First-principles data

compound  symmetry  case  theory  remark  result  measured
intermetallic EuAgBi  P63/mmc  biaxial ε_∥ = +1%, (0001) plane  DFT (PBE)  -  largest local magnetic moment (spin contribution) 7.043 Bohr magnetons  -
CuGe2Sn3O6  P4mm  -  hybrid DFT (HSE06)  doubtful: a missing or small moment may come from starting with too little spin, or none  largest local magnetic moment (spin contribution) 0.017 Bohr magnetons  -
KMn3TaO9 (potassium manganese tantalum oxide)  Pmn21  -  DFT (r2SCAN)  -  largest local magnetic moment (spin contribution) 2.980 Bohr magnetons  -
MnTe  R-3m  -  DFT-LDA  -  largest local magnetic moment (spin contribution) 4.029 Bohr magnetons  MnTe (NiAs type, P63/mmc): ordered moment = 5 μB (for Mn)
MnRbBO3  P213  -  PBE+U  -  largest local magnetic moment (spin contribution) 4.620 Bohr magnetons  -
NaMnAs (sodium manganese arsenide)  P4/nmm  biaxial ε_∥ = -2.4%, (110) plane  DFT-LDA  -  largest local magnetic moment (spin contribution) 3.595 Bohr magnetons; E_strain 7.195 meV atom⁻¹; average in-plane stress (tensile positive) -2.790 GPa  unstrained NaMnAs (P4/nmm): ordered moment = 4.01 μB (powder, for Mn, 14 K, neutron diffraction)
SrPbRu2O6 (strontium lead ruthenium oxide)  Pmma  Pmma site ordering, fraction of unlike pairs = 67%  hybrid DFT (HSE06)  -  largest local magnetic moment (spin contribution) 1.198 Bohr magnetons  -
Fe2SrP4O14  P-1  biaxial ε_∥ = +1.5%, (001) plane  vdW-DF-cx  not the ground state  largest local magnetic moment (spin contribution) 4.090 Bohr magnetons  -
TaTiV2O8 (tantalum titanium vanadium oxide)  Cm  -  DFT (r2SCAN)  -  largest local magnetic moment (spin contribution) 1.110 Bohr magnetons  -
Pb2FeNbO6 (lead iron niobium oxide)  Pmm2  -  DFT (r2SCAN)  -  largest local magnetic moment (spin contribution) 4.061 Bohr magnetons  PbFe0.5Nb0.5O3 (alloy, rhombohedral perovskite, R3): ordered moment = 2.55 μB (polycrystal, for Fe, 4.2 K, neutron diffraction)
NaFeCrF6 (sodium iron chromium fluoride)  P1  -  DFT (r2SCAN)  -  largest local magnetic moment (spin contribution) 3.740 Bohr magnetons  -
V5Cd2C3 (vanadium cadmium carbide)  R-3m  -  DFT (PBE)  -  largest local magnetic moment (spin contribution) 0.000 Bohr magnetons  -